{"compound": "AlBP2", "space_group": "P-4m2", "system": "-0.75% biaxial strain in the (110) plane", "method": "PBE", "energy relative to the unstrained structure [meV per atom]": 1.215, "mean in-plane normal stress in the tension-positive convention [GPa]": -1.596}
{"compound": "strontium gallium tin hydride (SrGaSnH)", "space_group": "P3m1", "method": "PET-OMAD-S (machine-learned potential)", "elastic constant C44 [GPa]": 30.50, "isotropic Poisson ratio (VRH)": 0.230, "longitudinal wave velocity of the polycrystalline aggregate [km/s]": 3.809, "transverse acoustic velocity vT in polycrystalline form [km/s]": 2.256, "Debye temperature ΘD from the average sound velocity [K]": 269.0}
{"compound": "Ta3HfC4", "space_group": "Pm-3m", "method": "PBEsol", "isotropic Poisson ratio (VRH)": 0.207, "longitudinal wave velocity of the polycrystalline aggregate [km/s]": 6.673, "transverse acoustic velocity vT in polycrystalline form [km/s]": 4.057, "Debye temperature ΘD from the average sound velocity [K]": 596.3}
{"compound": "LaIrSi3", "space_group": "I4mm", "method": "PBEsol", "cell parameter a [angstrom]": 4.256, "cell parameter along the c axis [angstrom]": 9.817, "mass density [g/cm^3]": 7.757, "average nearest-neighbor distance ⟨dNN⟩ [angstrom]": 2.526, "observed": "a = 4.278, c = 9.831 Å (BaNiSn3-type tetragonal, 300 K, powder neutron diffraction)"}
{"compound": "rubidium indium telluride (RbInTe₂)", "space_group": "I4/mcm", "method": "PET-OMAD-S (machine-learned potential)", "lowest q = 0 optical phonon frequency ν_opt (minus sign if imaginary) [cm^-1]": 33.64}
{"compound": "cadmium chloride (CdCl₂)", "space_group": "R3̄m", "system": "external pressure of 1.5 GPa", "method": "PET-MAD-S 1.6+D3(BJ) (machine-learned potential)", "volume per atom [Å3/atom]": 23.4, "observed": "CdCl2 (R-3m) at ambient pressure: volume 24.94 Å³/atom (diffraction)"}
{"compound": "titanium palladium germanide (TiPdGe)", "space_group": "F4̄3m", "method": "LDA", "bulk elastic modulus [GPa]": 162}
{"compound": "zinc-blende aluminum phosphide", "space_group": "F4̄3m", "system": "-2% equibiaxial strain in (001)", "method": "PBEsol on HSE06 bands + spin-orbit coupling", "electron mobility averaged over all directions at 300 K [cm²/(V s)]": 606.3, "electron mobility (strain-plane average, 300 K) [cm²/(V s)]": 529.6, "μe at 300 K (⊥ strained plane) [cm²/(V s)]": 759.7, "hole mobility μh at 300 K (averaged over directions) [cm²/(V s)]": 161.1, "average μh in the strain plane at 300 K [cm²/(V s)]": 169.9, "out-of-plane hole mobility at 300 K (normal to the strain plane) [cm²/(V s)]": 143.3, "observed": "unstrained AlP (F-43m): electron mobility 80 cm²/(V s) (295 K, Hall mobility)"}